Computed values

Within DFT (LDA), gamma-TiH (P42/mmc) (at 7.5 GPa) is found to have a density of electronic states g(E) within roughly 0.2 eV on either side of the Fermi level of 0.568 states/eV per atom and a Fermi velocity averaged over the Fermi surface of 2.661 10⁵ m/s. Within PBE0, MgZnSc4Se8 (F-43m) (-3% biaxial strain in the (001) plane) is found to have a calculated direct gap Eg,dir of 2.050 eV. Ga2InBiO6 (R-3, rhombohedral) (R-3 order with 0% unlike pairs) was studied in SevenNet-l3i5 (machine-learned potential), where its enthalpy of formation equals -1.57 eV per atom. Cu2AsCl (P3m1) (+1% biaxial strain in the (0001) plane) was studied in MACE-MPA-0 (machine-learned potential), where its strain energy equals 0.658 meV/atom and its mean in-plane stress (negative in compression) equals 0.578 GPa. Within HSE06@PBE, ordered SnS1.5Se0.5 (Imm2, orthorhombic) is found to have a calculated direct gap Eg,dir of 1.461 eV. Fe4O3F5 (Amm2, orthorhombic) (-2.25% uniaxial strain along [010]) was studied in DFT (r2SCAN) (remark: doubtful), where its density of electronic states g(E) within roughly 0.4 eV on either side of the Fermi level equals 0.300 states/eV per atom and its spin polarization near the Fermi level equals 12.86 %. ordered Sn0.5Ge0.5S0.5Se0.5 (R3m, rhombohedral) was studied in DFT (r2SCAN) (remark: doubtful), where its hole effective mass (harmonic mean over directions) equals 0.332 m_0. La2ScInO6 (P21/c) was studied in PBE0, where its calculated direct gap Eg,dir equals 5.752 eV. Within LAK, hexagonal GaInO3 (P63/mmc, hexagonal) is found to have a hole effective mass (harmonic mean over directions) of 1.642 m_0. B2 NaI was studied in DFT (PBEsol) (remark: doubtful), where its static εr equals 18.7. In experiments on NaI (Fm-3m), the static permittivity is 7.28 (293 K). Pb3HfZrTiO9 (P3m1) (-1% biaxial strain in the (0001) plane) was studied in DFT (r2SCAN), where its average volume per atom equals 13.6 Å^3/atom. galena (PbS) (Fm-3m) (-1% biaxial strain in the (001) plane) was studied in DFT (PBE), where its wavenumber of the lowest-lying optical phonon at the Brillouin zone centre (negative if imaginary) equals 44.57 1/cm. ordered Sc0.625Al0.375N (R-3m, rhombohedral) (at 12 GPa) was studied in PBE0, where its calculated direct gap Eg,dir equals 3.360 eV. Within DFT (PBE), ordered Mg0.5Zn0.5O (P3m1, trigonal) (P3m1 order with 50% unlike pairs) is found to have an energy relative to the P3m1 ordering with 38% unlike pairs of -2.053 meV/atom. Al6Co2RhRu3 (Cmmm, orthorhombic) was studied in PET-OMat-S (machine-learned potential), where its B0 equals 188 GPa. alpha-Ti (+2.4% biaxial strain in the (0001) plane) was studied in revTPSS, where its density of electronic states g(E) within roughly 0.2 eV on either side of the Fermi level equals 1.027 states/eV per atom, its strain energy equals 10.74 meV/atom and its mean in-plane stress (negative in compression) equals 4.883 GPa. Within revTPSS, rock-salt ScN (remark: without LO-TO splitting) is found to have a top zone-centre optical mode of 327 1/cm. In experiments on ScN (Fm-3m), the highest zone-centre phonon is 340.7 cm⁻¹ (film, spectroscopic ellipsometry). Within DFT (PBEsol), SnGaNi6 (P-6m2, hexagonal) (+2.4% biaxial strain in the (0001) plane) (remark: doubtful) is found to have a density of electronic states g(E) within roughly 0.2 eV on either side of the Fermi level of 0.800 states/eV per atom. MgIn2As2 (R-3m) was studied in PET-MAD-S 1.6 (machine-learned potential), where its elastic constant C44 equals 20.24 GPa. Within PBE0, cubic GeTe (Fm-3m) (remark: doubtful: the step to a band edge, which was taken from another method's bands, may not hold here) is found to have a calculated E_gap of 0.78 eV. As measured, GeTe (amorphous) has an optical gap of 0.5 eV (300 K, photon energy where absorption coefficient is 100 cm-1, optical absorption). Pb3Sn2CdS6 (P4mm) (at 0.5 GPa) was studied in PET-OMat-S (machine-learned potential), where its average volume per atom equals 25.3 Å^3/atom. cubic BaCl2 (Fm-3m) was studied in DFT (PBE), where its average volume per atom equals 33.8 Å^3/atom. Experiment gives it a volume of 32.95 Å³/atom (diffraction). MoW2N3 (P-6m2, hexagonal) was studied in DFT (PBEsol), where its density of electronic states g(E) within roughly 0.2 eV on either side of the Fermi level equals 0.526 states/eV per atom, its G_Hill equals 172.3 GPa, its Hill Young's modulus EH equals 450.0 GPa, its elastic constant C11 equals 674.3 GPa, its elastic constant C12 equals 198.8 GPa and its elastic constant C13 equals 253.2 GPa. ZnCd2S3 (P3m1, trigonal) was studied in CHGNet 0.3.0+D3(BJ) (machine-learned potential), where its average volume per atom equals 23.1 Å^3/atom.